{"compound": "lead zirconium oxide", "space_group": "Amm2", "method": "r2SCAN", "lattice parameter a [Å]": 4.138, "lattice parameter b [Å]": 5.895, "c [Å]": 6.022, "calculated density [g/cm^3]": 7.832, "⟨d_NN⟩ [Å]": 2.101, "mean interatomic distance between zirconium and its 6 nearest neighbouring atoms [Å]": 2.110, "measured": "a = 4.134, b = 5.89, c = 5.897 Å (diffraction, on the paper's own axes); PbZrO3 (Pbam): density = 8.3 g/cm³"}
{"compound": "greenockite (cadmium(II) sulfide)", "system": "substitutional bromine on the sulfur site (BrS), +0.75% biaxial strain in the (0001) plane, 1/18 doping", "method": "PBE", "lattice parameter a [Å]": 4.235, "c [Å]": 6.908, "average distance from the dopant site to its 4 nearest neighbors [Å]": 2.914, "ΔV_atom/V_atom [%]": 1.642}
{"compound": "InVP2I2", "space_group": "P-6m2", "method": "PBE+D3(BJ)", "lattice parameter a [Å]": 3.764, "c [Å]": 12.31}
{"compound": "TaW2MoS8", "space_group": "Pmm2", "method": "r2SCAN+D3(BJ)", "lattice parameter a [Å]": 3.210, "lattice parameter b [Å]": 12.26, "c [Å]": 5.566}
{"compound": "ScInN2", "space_group": "Pmn21", "method": "r2SCAN", "lattice parameter a [Å]": 3.502, "lattice parameter b [Å]": 6.940, "c [Å]": 4.933}
{"compound": "InGa3Se4", "space_group": "P3m1", "system": "substitutional zinc on the gallium site (ZnGa) (site 2 of 3), site fraction 1/12", "method": "PBE+D3(BJ)", "lattice parameter a [Å]": 3.856, "c [Å]": 15.75, "average distance from the dopant site to its 4 nearest neighbors [Å]": 2.453, "ΔV_atom/V_atom [%]": -0.993}
{"compound": "FeNi2Zn", "space_group": "Pmmm", "method": "PBEsol", "lattice parameter a [Å]": 2.546, "lattice parameter b [Å]": 3.397, "c [Å]": 5.174, "calculated density [g/cm^3]": 8.856, "⟨d_NN⟩ [Å]": 2.476, "shortest nearest-neighbor distance [Å]": 2.466}
{"compound": "InGa3Se2S2", "space_group": "P3m1", "system": "substitutional zinc on the indium site (ZnIn), site fraction 1/4", "method": "PBE+D3(BJ)", "lattice parameter a [Å]": 3.759, "c [Å]": 15.59, "average distance from the dopant site to its 4 nearest neighbors [Å]": 2.370, "ΔV_atom/V_atom [%]": -2.258}
{"compound": "In6PAs5", "space_group": "P3m1", "method": "r2SCAN", "lattice parameter a [Å]": 4.296, "c [Å]": 21.04}
{"compound": "strontium stannate", "space_group": "Imma", "method": "PBEsol", "lattice parameter a [Å]": 5.712, "lattice parameter b [Å]": 8.045, "c [Å]": 5.766, "calculated density [g/cm^3]": 6.376, "⟨d_NN⟩ [Å]": 2.144, "mean interatomic distance between tin and its 6 nearest neighbouring atoms [Å]": 2.063, "measured": "SrSnO3 (perovskite, Pnma): density = 6.434 g/cm³ (from unit-cell volume)"}
{"compound": "HgZn5SeTe5", "space_group": "P3m1", "system": "Cu substituting for Zn (site 2 of 5), 1 in 15", "method": "PBEsol", "lattice parameter a [Å]": 4.247, "c [Å]": 21.25, "average distance from the dopant site to its 4 nearest neighbors [Å]": 2.505, "ΔV_atom/V_atom [%]": -1.151}
{"compound": "SnSSe", "space_group": "P3m1", "method": "PBE+D3(BJ)", "lattice parameter a [Å]": 3.755, "c [Å]": 17.87}
{"compound": "KFeTe2", "space_group": "C2/c", "system": "ε_biaxial = +3%, strain plane (010)", "method": "PBE", "lattice parameter a [Å]": 8.035, "lattice parameter b [Å]": 12.45, "c [Å]": 6.110}
{"compound": "HfZrSi2", "space_group": "Pmc21", "system": "W substituting for Hf, 12.5% W", "method": "PBEsol", "lattice parameter a [Å]": 3.757, "lattice parameter b [Å]": 5.219, "c [Å]": 6.844, "average distance from the dopant site to its 7 nearest neighbors [Å]": 2.688, "ΔV_atom/V_atom [%]": -1.280}
{"compound": "HfOS", "space_group": "P213", "system": "Cl substituting for S, 1 in 8", "method": "PBEsol", "lattice parameter a [Å]": 5.631, "average distance from the dopant site to its 11 nearest neighbors [Å]": 2.883, "ΔV_atom/V_atom [%]": 0.069}
{"compound": "LiRhO2", "space_group": "I41/amd", "system": "substitutional cobalt on the lithium site (CoLi), site fraction 1/8", "method": "PBE", "lattice parameter a [Å]": 6.090, "c [Å]": 8.546, "average distance from the dopant site to its 6 nearest neighbors [Å]": 2.166, "ΔV_atom/V_atom [%]": 0.806}
{"compound": "Si4Ge3Sn", "space_group": "P3m1", "system": "substitutional aluminum on the silicon site (AlSi) (next to 4 Si), with 25% aluminum", "method": "r2SCAN", "lattice parameter a [Å]": 4.002, "c [Å]": 13.51, "average distance from the dopant site to its 4 nearest neighbors [Å]": 2.473, "ΔV_atom/V_atom [%]": 3.376}
{"compound": "Ga8Se7S", "space_group": "Cm", "system": "Ge substituting for Ga (site 2 of 8), 1 in 16", "method": "PBE+D3(BJ)", "lattice parameter a [Å]": 32.29, "lattice parameter b [Å]": 3.781, "c [Å]": 6.500, "average distance from the dopant site to its 4 nearest neighbors [Å]": 2.503, "ΔV_atom/V_atom [%]": 0.808}
{"compound": "CdHgSe2", "space_group": "P3m1", "method": "PBEsol", "lattice parameter a [Å]": 4.327, "c [Å]": 14.12}
{"compound": "TiTaNbAl9", "space_group": "Fmm2", "system": "substitutional indium on the aluminum site (InAl) (next to 8 Al, 2 Ta and 2 Ti), with 3.7% indium", "method": "r2SCAN", "lattice parameter a [Å]": 5.432, "lattice parameter b [Å]": 8.595, "c [Å]": 16.29, "average distance from the dopant site to its 12 nearest neighbors [Å]": 2.872, "ΔV_atom/V_atom [%]": 1.145}
{"compound": "In3GaP4", "space_group": "Amm2", "method": "PBEsol", "lattice parameter a [Å]": 4.076, "lattice parameter b [Å]": 8.167, "c [Å]": 11.55}
{"compound": "CdZnNbVO7", "space_group": "P1", "system": "substitutional bismuth on the cadmium site (Bi_Cd), site fraction 1/4", "method": "PBE", "lattice parameter a [Å]": 5.408, "lattice parameter b [Å]": 5.414, "c [Å]": 5.934, "average distance from the dopant site to its 6 nearest neighbors [Å]": 2.365, "ΔV_atom/V_atom [%]": 1.174}
{"compound": "Sb2Se3", "space_group": "Pnma", "system": "Ti substituting for Sb (5-fold site), 1 in 16", "method": "PBE+D3(BJ)", "lattice parameter a [Å]": 11.69, "lattice parameter b [Å]": 3.985, "c [Å]": 11.31, "average distance from the dopant site to its 5 nearest neighbors [Å]": 2.552, "ΔV_atom/V_atom [%]": -0.035}
{"compound": "NaGa4", "space_group": "I4/mmm", "method": "r2SCAN", "lattice parameter a [Å]": 4.190, "c [Å]": 11.13, "calculated density [g/cm^3]": 5.132, "⟨d_NN⟩ [Å]": 2.670, "shortest nearest-neighbor distance [Å]": 2.465, "measured": "a = 4.226, c = 11.263 Å"}
{"compound": "GaAlSb2", "space_group": "R3m", "method": "PBEsol", "lattice parameter a [Å]": 4.344, "c [Å]": 21.27}
{"compound": "Ga4AlP3As2", "space_group": "Cm", "method": "PBE", "lattice parameter a [Å]": 6.854, "lattice parameter b [Å]": 19.80, "c [Å]": 3.962}
{"compound": "ScGa2AlO6", "space_group": "R3", "method": "PBE", "lattice parameter a [Å]": 5.066, "c [Å]": 13.70, "calculated density [g/cm^3]": 5.030, "⟨d_NN⟩ [Å]": 1.937, "mean interatomic distance between gallium and its 6 nearest neighbouring atoms [Å]": 2.035}
{"compound": "bcc niobium metal", "method": "PBEsol", "lattice parameter a [Å]": 3.268, "measured": "a = 3.29 Å (bcc)"}
{"compound": "K2Ag8Te3Se3", "space_group": "Pmm2", "system": "substitutional barium on the potassium site (BaK) (19-fold site), site fraction 1/4", "method": "PBEsol", "lattice parameter a [Å]": 4.268, "lattice parameter b [Å]": 10.59, "c [Å]": 8.646, "average distance from the dopant site to its 19 nearest neighbors [Å]": 3.877, "ΔV_atom/V_atom [%]": -0.116}
{"compound": "MgCdHgTe3", "space_group": "P3m1", "system": "substitutional sodium on the magnesium site (NaMg), site fraction 1/4", "method": "r2SCAN", "lattice parameter a [Å]": 4.629, "c [Å]": 11.40, "average distance from the dopant site to its 4 nearest neighbors [Å]": 2.950, "ΔV_atom/V_atom [%]": 1.157}
{"compound": "boron suboxide", "space_group": "R-3m", "method": "r2SCAN", "lattice parameter a [Å]": 5.377, "c [Å]": 12.28, "calculated density [g/cm^3]": 2.620, "⟨d_NN⟩ [Å]": 1.577, "average distance from B to the nearest atom [Å]": 1.591, "measured": "a = 5.386, c = 12.319 Å (diffraction), density = 2.64 g/cm³ (B4C type, powder)"}
{"compound": "germanium diselenide", "system": "substitutional zirconium on the germanium site (ZrGe) in a sheet, site fraction 1/12", "method": "PBE", "lattice parameter a [Å]": 3.644, "out-of-plane distance between the outermost atoms [Å]": 3.283, "average distance from the dopant site to its 6 nearest neighbors [Å]": 2.712, "relative change in area per atom [%]": 0.919}